DFT results

| Formula | Symmetry | Functional | Phonon-limited resistivity at 300 K [μΩ cm] | experiment |
|---|---|---|---|---|
| Al$_{2}$Be$_{2}$Cu$_{2}$Co$_{3}$ | I4/mmm, no. 139 | DFT-PBEsol | 4.9 | - |
| AlNiCe | P$\bar{6}$2m, no. 189 | DFT (r2SCAN) | 76.6 | - |
| ordered PtCd$_{0.5}$Zn$_{0.5}$ | P4/mmm, no. 123 | DFT-PBEsol | 4.7 | - |
| CuCa | P6$_{3}$/mmc, no. 194 | DFT-PBEsol | 9.6 | - |
| Th2Sb2AsS | P4mm | DFT-PBEsol | 12.0 | - |
| TiScCN | R3m, no. 160 | DFT (r2SCAN) | 42.7 | - |
| ZrCu2P2 | P-3m1 | DFT-PBEsol | 18.9 | - |
| NbSiAs | P4/nmm, no. 129 | DFT-PBEsol | 38.6 | resistivity 410 μΩ cm (300 K) |